When Rh [Fm-3m] (-2% biaxial strain in the (110) plane) is calculated with DFT (PBEsol), the volume is 13.2 Å³ per atom. In the lab, unstrained Rh (Fm-3m) shows a volume of 13.75 Å³/atom (diffraction).
When Hf4N3 [R-3m] (+1.5% biaxial strain in the (0001) plane) is calculated with r2SCAN meta-GGA, the volume is 13.4 Å³ per atom.
We ran DFT (PBEsol) on MnRh2Ge4 [P4/mmm] and found that its volume is 14.6 Å³ per atom.
We ran PET-OMAD-S (machine-learned potential) on KCdBiBr6 [P312] and found that its volume is 35.6 Å³ per atom.
When InNaS [R-3m] is calculated with r2SCAN meta-GGA, the volume is 27.6 Å³ per atom.
We ran DFT (PBEsol) on V6AlSn [Pm-3] and found that its volume is 14.1 Å³ per atom.
We ran rev-vdW-DF2 on Li2Bi2ZrO4Se2 [I4/mmm] and found that its volume is 15.6 Å³ per atom.
When FePt2Ag [P4/mmm] is calculated with DFT (PBEsol), the volume is 14.6 Å³ per atom.